Simulation summary

r2SCAN predicts that Cu2NbHf2Sc (P4/mmm) has a V/N of 18.0 Å3/atom.

r²SCAN+U gives UO (R-3m) a V/N of 15.6 Å3/atom. As measured, UO (Fm-3m) has a volume of 14.89 Å³/atom (diffraction).

r²SCAN+U predicts that Sr2FeSbO6 (C2/m) has a V/N of 12.5 Å3/atom.

r2SCAN predicts that Ag3RbS2 (P-3m1) has a V/N of 29.0 Å3/atom. Experimentally, Ag3RbS2 (C2/m) has a volume of 23.08 Å³/atom (diffraction).

r²SCAN+U predicts that CoSrSi2O6 (C2/c) has a V/N of 11.7 Å3/atom.

r²SCAN+rVV10 gives BiMn2Sb (P-3m1) a V/N of 22.4 Å3/atom.

r²SCAN+rVV10 predicts that SnCs2Se3 (Cmcm) has a V/N of 37.3 Å3/atom. As measured, SnCs2Se3 (C2/m) has a volume of 41.20 Å³/atom (diffraction).

r2SCAN predicts that IrOsGd (Imma) has a V/N of 18.1 Å3/atom.